Calculated properties

Experiment gives unstrained GaAs (F-43m) a band gap of 1.42 eV (300 K, bulk). Calculations on ZB gallium arsenide (-3% biaxial strain in the (111) plane) with r2SCANh yield a theoretical bandgap of 1.62 eV.
Measurements on In0.5Ga0.5N (alloy, wurtzite, P63mc) find a band gap of 1.75 eV (film, 295 K, optical absorption). With r2SCAN, we obtain for InGaN2 [No. 166] a theoretical bandgap of 1.07 eV.
Calculations on L12 ZrIr3 (-1.5% biaxial strain in the (001) plane) with PBEsol yield a theoretical bandgap of 0.00 eV.
Calculations on TiZr3N4 [No. 123] with PBEsol yield a theoretical bandgap of 0.00 eV.
As measured, HfPd2Al (L2_1, Fm-3m) at ambient pressure has a band gap of 0 eV (a metal, no gap). With r2SCAN, we obtain for Heusler HfPd2Al [No. 225] (at 4 GPa) a theoretical bandgap of 0.00 eV.
In experiments on SnO2 (P42/mnm), the band gap is 3.5 eV (approximate). Calculations on tin dioxide [No. 164] with GW (G₀W₀@PBE) yield a theoretical bandgap of 3.21 eV.
With GW (G₀W₀@PBEsol), we obtain for NaHF2 [R-3m] (at 2 GPa) a theoretical bandgap of 11.80 eV.
In the lab, Ti3Al (P63/mmc) shows a band gap of 0 eV (metallic, no gap). Calculations on trititanium aluminide [No. 194] with HSE06 yield a theoretical bandgap of 0.00 eV.
Experimentally, BP (adamantine, F-43m) at ambient pressure has a band gap of 2.0 eV (300 K). Calculations on zinc-blende BP [F-43m] (at 5 GPa) with r2SCAN yield a theoretical bandgap of 1.36 eV.
With HSE06@PBE, we obtain for Li2ICl [P4/mmm] a theoretical bandgap of 5.49 eV.
Calculations on ZrPd2Si2 [I4/mmm] (on the lattice of ZrNi2Si2) with PBEsol yield a theoretical bandgap of 0.00 eV.
With GW (G₀W₀@PBE), we obtain for antifluorite sodium telluride a theoretical bandgap of 3.56 eV.
With PBE+D3(BJ), we obtain for GaBNAs [No. 187] (+1% biaxial strain in the (0001) plane) a theoretical bandgap of 0.00 eV.
In the lab, unstrained SiC (3C, F-43m) shows a band gap of 2.2 eV (298 K). Calculations on 3C-silicon carbide (+2% uniaxial strain along [110], other dimensions held) with PBEsol yield a theoretical bandgap of 1.11 eV.
Calculations on B2NP [No. 156] (+2.4% uniaxial strain along [1-100], other dimensions held) with PBEsol yield a theoretical bandgap of 0.21 eV.
Calculations on SrCaPd4P4 [No. 65] with WC yield a theoretical bandgap of 0.00 eV.